Computed values

SnO2 (P6222) was studied in SevenNet-0 (machine-learned potential), where its volume equals 23 Å^3/atom. In experiments on SnO2 (P42/mnm), the volume is 11.91 Å³/atom (diffraction).

Within PBEsol, bct Sn (I4/mmm) is found to have a volume of 26 Å^3/atom. Experimentally, it has a volume of 29.51 Å³/atom (diffraction).

PdNi2In3 (R3m) (pressurized to 4 GPa) was studied in PBE, where its volume equals 18 Å^3/atom.

CdZn5O6 (Cm) (+0.8% biaxial strain in the (100) plane) was studied in AM05, where its volume equals 13 Å^3/atom.

Au2Sb (Fd-3m) was studied in PET-MAD-S 1.6 (machine-learned potential), where its volume equals 21 Å^3/atom.

Within PBEsol, Pt3RuGeSi3 (Pm) (at 16 GPa) is found to have a volume of 14 Å^3/atom.

Within MACE-MPA-0 (machine-learned potential), Mg4SSe3 (Cm) (Cm-ordered, unlike-pair fraction 42%) is found to have a volume of 26 Å^3/atom.

Within PBE, PtPd3CuAl3 (P4mm) (biaxially strained by -3.6% in the (100) plane) is found to have a volume of 14 Å^3/atom.